Compound & Space group & Case & Theory & Remark & Result & measured \\
\hline
ordered PdGe0.5Si0.5 & Pmn21 & (100)-oriented surface, 5.2 Å film & revPBE & - & density of states within about 0.2 eV of the Fermi level 0.388 states/eV per atom & - \\
HfN2Nb & P-6m2 & (11-20)-oriented surface, 9.1 Å film & GGA-PBEsol & - & density of states within about 0.2 eV of the Fermi level 0.505 states/eV per atom & - \\
FeB-type SiTi & - & (010)-oriented surface, 7.2 Å film & GGA-PBEsol & - & density of states within about 0.2 eV of the Fermi level 0.680 states/eV per atom & - \\
rock-salt CeTe & - & - & GGA-PBEsol & - & density of states within about 0.2 eV of the Fermi level 3.831 states/eV per atom; mean Fermi velocity 1.000 10⁵ m/s; spin polarisation near the Fermi level 73.97 %; largest spin moment on one atom 0.777 μB & ordered moment = 0.3 μB (for Ce) \\
LiFeO2 & I41/amd & - & GGA-PBEsol & - & density of states within about 0.2 eV of the Fermi level 0.571 states/eV per atom; largest spin moment on one atom 2.749 μB & ordered moment = 4.5 μB (tetragonal, for Fe, 77 K) \\
MoP & P-6m2 & - & optB88-vdW & - & density of states within about 0.2 eV of the Fermi level 0.366 states/eV per atom; mean Fermi velocity 6.475 10⁵ m/s & - \\
Ag3Au & - & slab model of the (0001) surface, about 10 Å thick, with Mg for the outermost Ag & GGA-PBEsol & doubtful & density of states within about 0.2 eV of the Fermi level 0.302 states/eV per atom & - \\
MoN3W2 & Cm & (010)-oriented surface, 7.2 Å film & GGA-PBE & - & density of states within about 0.2 eV of the Fermi level 0.615 states/eV per atom & - \\